Calculated properties

Compound & Symmetry & System & Theory & Remark & Result & observed \\
\hline
HfNb2Mo & Immm & (114) surface & r2SCAN & - & work function 3.88 eV & - \\
H9 K1 Mg3 Rb2 & P6$_{3}$/mmc & - & r2SCAN & - & formation energy -0.34 eV per atom & - \\
N3 Sc1 Y2 & P-3m1 & - & HSE06 & - & calculated band gap 0.99 eV & - \\
La2RuN3 & Immm & (103) surface & r2SCAN & - & work function 3.53 eV & - \\
(112)-oriented Ga4 Pd1 Ru3 surface & Pmmm & - & r2SCAN & - & work function 4.76 eV & - \\
YFe4Al8 & I4/mmm & (211) surface & r2SCAN & - & surface energy 1.89 J/m² & - \\
V8Mn2Fe & C2/m & - & r2SCAN & - & volume 12.5 Å³ per atom & - \\
Be15 Cu2 Ta2 & R-3m & - & r2SCAN & - & volume 9.1 Å³ per atom & - \\
Ag2 Mn1 O8 Sr1 V2 & C2/c & - & r2SCAN+U & the magnetic order is undecided & largest atomic moment 4.16 μB; magnetisation 0.31 T; lead of parallel spins over the best other order 0.0 meV per magnetic atom & - \\
(11-21)-oriented Ga2 Hf6 Ni1 surface & P-62m & no spin & r2SCAN & - & surface energy 1.96 J/m² & - \\
B1 Rb3 S3 & P2$_{1}$/c & - & r2SCAN+rVV10 & - & density 2.97 g/cm³; energy above competing phases -126 meV/atom; cohesive energy 3.81 eV/atom & - \\
Au3 Rb3 Sb2 & R-3m & - & r2SCAN+rVV10 & - & calculated band gap 1.28 eV & - \\
O12 Sn1 V6 & P-1 & - & r2SCAN+U & not an altermagnet & spin polarisation of a current along its best direction 0.00 %; largest altermagnetic splitting 0.00 eV; mean altermagnetic splitting 0.000 eV & - \\
Ba2 O5 Se1 & C2/m & - & r2SCAN & - & bulk modulus 33 GPa & - \\
Hf2 Mg1 N3 & Pnma & - & r2SCAN & - & density 10.46 g/cm³; energy above competing phases 5 meV/atom; cohesive energy 6.57 eV/atom; states at Fermi level 0.15 per eV per atom & - \\
Br1 Ca1 S2 Sb1 & C2/m & - & r2SCAN+rVV10 & - & magnetic moment 0.00 μB per atom & - \\
In2 O6 Sn1 Zn1 & R3 & - & HSE06 & - & calculated least direct gap 2.97 eV; calculated band gap with spin-orbit coupling 2.95 eV & - \\
C$_{6}$H$_{5}$N$_{3}$ & P2$_{1}$/m & - & diffusion Monte Carlo on cohesion (with LDA's fixed nodes) & - & cohesive energy by diffusion Monte Carlo 5.01 eV per atom & - \\
As1 P1 Sn1 Zn1 & I2$_{1}$2$_{1}$2$_{1}$ & - & HSE06, with r2SCAN's spin-orbit correction & - & calculated band gap in the cell 1.15 eV & - \\
Cd1 Co3 N1 & Pm-3m & - & r2SCAN & - & formation energy 0.07 eV per atom & - \\
(0001)-oriented Fe7 Mn6 surface & R-3m & - & r2SCAN & - & surface energy 2.11 J/m² & - \\
berlinite (AlPO4) & P3121 & - & G0W0 with the Bethe-Salpeter equation (from r2SCAN) & - & calculated optical gap by G0W0 and the Bethe-Salpeter equation 8.56 eV; energy of the lowest direct exciton by G0W0 and the Bethe-Salpeter equation 8.65 eV; calculated binding energy of the exciton that the optical gap counts 1.14 eV & AlPO4 (phase not stated): optical gap 8.1 eV \\
Li6 O7 Si2 & P-42$_{1}$m & - & r2SCAN & - & volume 9.5 Å³ per atom & volume 9.68 Å³/atom (diffraction) \\
B6 Nb2 Ta3 & Amm2 & - & r2SCAN & - & magnetic moment 0.00 μB per atom & - \\